formula, space group, case, expt., method, remark, result
AgO2Pb, "P4/mmm, #123", -, -, PBEsol, -, Debye temperature derived from elastic moduli 275.9 K
fluorite-type PtSn2, -, (110) plane strained biaxially by -2.4%, unstrained PtSn2 (Fm-3m): volume = 22.19 Å³/atom (diffraction), PET-OMAD-S (machine-learned potential), -, cell volume per atom 22.0 Å3/atom
NbW3S8, R-3m, -, -, GFN1-xTB (tight binding), -, N(E) within ~0.4 eV of EF 0.463 states/eV per atom; Hill-averaged shear modulus GH 28.02 GPa; E_VRH 71.44 GPa; C11 141.9 GPa; C12 15.36 GPa; C13 18.49 GPa
ordered Cd0.25Zn0.75Se0.25Te0.75, "Amm2, #38", -, -, Stillinger-Weber (force field), -, lowest zone-center optical phonon frequency (negative if imaginary) 65.68 cm^-1
ordered In0.5Ga0.5Sb0.75As0.25, "P4mm, #99", -, -, r²SCAN, -, N(E) within ~0.4 eV of EF 0.353 states/eV per atom; max. Γ phonon freq. (computed cell) 205.8 cm^-1
NiAs-type AlAs, P63/mmc, +2.4% biaxial strain in the (0001) plane, "unstrained AlAs (cubic, F-43m): band gap = 2.16 eV (indirect)", r²SCAN-L, -, calculated band gap Eg 0.00 eV
Al3GaN5Y, "Imm2, #44", "+1.5% (100) biaxial strain, out-of-plane dimension fixed", -, r²SCAN, -, average nearest-neighbour interatomic distance 1.968 angstrom; shortest center-to-vertex distance in the Y coordination polyhedron 2.222 angstrom; maximum distance from Y to its first-shell neighbors 2.226 angstrom
ordered Pb2Ge1.5Si1.5, "Imm2, #44", -, -, r²SCAN, -, formation energy from the elements 0.28 eV/atom
CrMoS8Sn2, "P3m1, #156", -, -, r²SCAN+rVV10, "not the ground state; doubtful: differences from other cells or methods may come from unequal k-meshes, smearings or other settings", lowest zone-center optical phonon frequency (negative if imaginary) -54.26 cm^-1
Hf4PbGeAs6, I-42m, -, -, rev-vdW-DF2, -, formation energy from the elements -0.56 eV/atom
strontium lutetium oxide, "Fd-3m, #227", -, -, r²SCAN, -, cell volume per atom 15.8 Å3/atom
In4Sn, C2/m, -, -, rev-vdW-DF2, -, N(E) within ~0.4 eV of EF 0.471 states/eV per atom